First-principles data

According to PBEsol, HgMgSe2 in P3m1 has a theoretical band gap E_g of 0.22 eV.

According to rev-vdW-DF2, ordered MoSe0.25Te1.75 in Pm has a density of 7.575 g/cm³, a ⟨d_NN⟩ of 2.684 Å, a lattice constant a of 6.067 Å, a length of lattice vector b of 3.505 Å, a lattice constant c of 13.98 Å and a cell angle beta (conventional cell) of 90.05 degrees.

At the LDA level, NiPdSi2 in P2_1/m (on the lattice of PtPdSi2) shows an electronic density of states near the Fermi level (within about 0.2 eV) of 0.341 states/eV per atom.

At the WC level, BaCrSb2 in I4/mmm shows an electronic density of states near the Fermi level (within about 0.2 eV) of 0.725 states/eV per atom and a largest on-site spin moment of 3.519 μ_B.

According to HSE06@PBE, ordered MgS0.5Se0.25Te0.25 in Imma (Imma order with 46% unlike pairs) has a theoretical band gap E_g of 1.54 eV.

At the PBEsol level, LuBiGa2O6 in P4/mmm shows a lowest q = 0 optical phonon frequency ν_opt (minus sign if imaginary) of -190.1 cm⁻¹.

According to PBE, ZrMoN2 in R-3m has a B_0 of 282 GPa.

At the PBEsol level, KAsO2 in Pbcm (+2% biaxial strain in the (100) plane, other dimensions held) shows a strain energy of 3.488 meV per atom and an avg. in-plane stress (+ = tension) of 1.719 GPa.

According to mBJ, BiSbO4 in Cmmm (on the lattice of BiVO4) has a hole effective mass (harmonic mean over directions) of 0.790 m_0.

According to PBE, KLaFeTaO6 in F-43m has a largest on-site spin moment of 4.137 μ_B.

At the r²SCAN level, NaHTeO4 in P2_1/c (on the lattice of NaHSeO4) shows an electron band mass of 0.54 m_0.

At the SevenNet-l3i5+D3(BJ) (machine-learned potential) level, NaCdBO3 in C2/c shows an average volume per atom of 11.9 Å³ per atom.

According to r²SCAN, TiP in Fm-3m has an elastic stiffness c44 of 65.92 GPa, a VRH Poisson's ratio of 0.237, an aggregate compressional wave velocity V_P of 7.901 km/s, a transverse acoustic velocity v_T in polycrystalline form of 4.639 km/s and a θ_D from the mean sound velocity of 614.5 K.

At the MS2 level, CoNi2Si6 in I4/mmm shows an electronic density of states near the Fermi level (within about 0.2 eV) of 0.139 states/eV per atom.

At the SevenNet-l3i5 (machine-learned potential) level, OsFeSb3As in Pm (remark: without LO-TO splitting) shows a highest-frequency Γ mode without LO–TO splitting of 270 cm⁻¹.

According to PET-OMat-S (machine-learned potential), HfZr2GeO8 in P-4m2 (at 10 GPa) has an average volume per atom of 10.6 Å³ per atom.

According to rSCAN, LuHgSn in F-43m has an average volume per atom of 26.7 Å³ per atom.

According to r²SCAN, LaZrNO2 in Pmma (at 10 GPa) has a theoretical band gap E_g of 1.76 eV. When LaZrNO2 (Pnma) at ambient pressure is measured, the band gap is 2.8 eV.

At the rVV10 level, TlGaSSe in P-6m2 shows a B_0 of 30 GPa.

At the PBE level, a sheet of ordered WS1.5Se0.5 (+2% biaxial strain in its plane) shows a hole effective mass (harmonic mean over directions) of 1.894 m_0, a strain energy of 11.49 meV per atom and an average in-plane stress (tensile positive) of 3.097 N/m.

According to MACE-MPA-0 (machine-learned potential), Ti7Cu3Al4 in P4mm (-1% biaxial strain in the (001) plane) has an average volume per atom of 15.3 Å³ per atom.

At the PBE level, Sc4YN5 in C2/m shows an average volume per atom of 12.2 Å³ per atom.

At the r²SCAN level, Hf4Al2CN in P-3m1 (+1.5% biaxial strain in the (0001) plane) shows an electronic density of states near the Fermi level (within about 0.2 eV) of 0.327 states/eV per atom.

At the r²SCAN level, Sc2Y2AlN5 in C2/m shows an average volume per atom of 12.2 Å³ per atom.